Formula; Symmetry; Case; Theory; Remark; Result; experiment
PbBe₂ZnSe₄; Pm; -; PET-MAD-S 1.6 (machine-learned potential); -; volume 23 Å³/atom; -
Ta₂AlSn₃; Fmm2; -; vdW-DF-cx; -; density of states within about 0.4 eV of the Fermi level 0.532 states/eV per atom; -
CaSn₂Se₃; P3̄m1; -; DFT-LDA; without LO-TO splitting; highest zone-center phonon frequency 214 cm-1; -
chalcopyrite magnesium silicon phosphide; I4̄2d; at 1 GPa; PET-OMAD-S (machine-learned potential); -; volume 20 Å³/atom; MgSiP2 (I-42d) at ambient pressure: volume = 20.65 Å³/atom (diffraction)
ScGeNO2; Imma; -; MACE-MPA-0 (machine-learned potential); -; formation energy -1.8 eV/atom; -
Zr₂Mo₂C₃; R3̄m; -; MS-B86bl; doubtful: it includes the strain energy of another functional's geometry; formation energy -0.5 eV/atom; -
alpha-germanium selenide; Pnma; -1.5% biaxial strain in the (001) plane, other dimensions held; r²SCAN+rVV10; -; theoretical band gap 0.9 eV; unstrained GeSe (orthorhombic, Pnma): band gap = 1.16 eV
Cu₆SnTeSe₄S₄; Imm2; -; vdW-DF2; -; formation energy -0.2 eV/atom; -
B3PAsSb; P3m1; -2.25% biaxial strain in the (0001) plane; r²SCAN0; -; theoretical band gap 1.6 eV; -
SO2; Aea2; at 3 GPa; rVV10; -; volume 15 Å³/atom; SO2 (Aea2) at ambient pressure: volume = 18.45 Å³/atom (143 K, diffraction)
TaW; Cmme; -; MS-PBEl; -; theoretical band gap 0.0 eV; -
Al₂Ga₂PAs₂Sb; P1; -; SevenNet-0+D3(BJ) (machine-learned potential); -; "shear modulus (Hill average) 26.27 GPa; Young's modulus (Hill average) 69.92 GPa; highest zone-centre vibration of the computed cell 387.0 cm⁻¹; energy of mixing from Ga4PAs2Sb and Al4PAs2Sb in the I-4 structure -8.700 meV/atom; Poisson's ratio (Hill average) 0.331; Vickers hardness (empirical estimate) 3.967 GPa"; -
Rb3OI; Pm-3m; -; GGA-PBEsol; -; bulk modulus 18 GPa; -
CsNa₂BN₂; I4/mmm; -; PET-OMAD-S (machine-learned potential); -; volume 16 Å³/atom; -
Ga₂Al₄N₅P; P3m1; -; PET-OMat-S (machine-learned potential); -; "elastic constant C44 82.36 GPa; Poisson's ratio (Hill average) 0.257; Vickers hardness (empirical estimate) 13.20 GPa; longitudinal speed of sound in a polycrystal 8.254 km/s; transverse speed of sound in a polycrystal 4.718 km/s; elastic Debye temperature 676.5 K"; -
YLiO₂; R3̄m; -; HSE06+BSE; -; "binding energy of the lowest direct exciton 0.694 eV; energy of the lowest bright exciton 4.293 eV; onset of strong absorption (10 per μm) 4.123 eV; reflectance at 589 nm 10.25 %; refractive index at 589 nm 1.942"; -
Ti2Sn; P63/mmc; -; r²SCAN+D3(BJ); -; density of states within about 0.2 eV of the Fermi level 0.452 states/eV per atom; -
CuAgCdSnS₄; I4̄; -; vdW-DF-cx; -; volume 23 Å³/atom; -
Nb₂W₃C₂N₃; P6̄m2; -; HSE; -; density of states within about 0.2 eV of the Fermi level 0.155 states/eV per atom; -
TaTiW₈; P1̄; -; OFR2; doubtful: it includes the strain energy of another functional's geometry; energy of mixing from TiW4 and TaW4 in the C2/m structure -2.373 meV/atom; -
PtAg₃; P6₃/mmc; -; GGA-PBEsol; without LO-TO splitting; highest zone-center phonon frequency 191 cm-1; -
InAl₂PAs₂; I4̄m2; -2% uniaxial strain along [110]; M05; -; theoretical smallest direct gap 2.860 eV; -
Mo₄AlC₂As; P6̄m2; on the lattice of Nb4AlC2As; HISS+SOC; -; density of states within about 0.2 eV of the Fermi level 0.523 states/eV per atom; -
GeSb₂SeTe₃; R3m; -; DFT-LDA; -; lowest optical phonon at the zone centre (negative if imaginary) 41.62 cm⁻¹; -
antiperovskite Co₃InN; -; -; M06-SX; -; theoretical band gap 0.0 eV; -
hexagonal yttria; P3̄m1; -; GGA-PBEsol; -; volume 13 Å³/atom; Y2O3 (Ia-3): volume = 14.90 Å³/atom (295 K, diffraction)
Cu₂CdGeSSe₃; Cm; at 3 GPa; HSE12s; -; theoretical smallest direct gap 1.369 eV; -
InF; I4/mmm; -; r²SCAN+rVV10; -; "density 4.895 g/cm³; mean distance to the nearest neighbour 2.272 Å; lattice constant a 3.497 Å; lattice constant c 14.85 Å; mean distance from the In site to its first shell of neighbours 2.272 Å"; -
YZnSi; I4₁md; -; HSE; without LO-TO splitting; highest zone-center phonon frequency 364 cm-1; -
IrPdCuGa; F-43m; at 2.5 GPa; HSE12s; -; lowest optical phonon at the zone centre (negative if imaginary) 159.5 cm⁻¹; -
LaCu₂Si; R3̄m; -; MACE-MPA-0 (machine-learned potential); -; formation energy -0.4 eV/atom; -
Cd₂Zn₃S₄Se; Imm2; -; GGA-PBEsol; without LO-TO splitting; highest zone-center phonon frequency 312 cm-1; -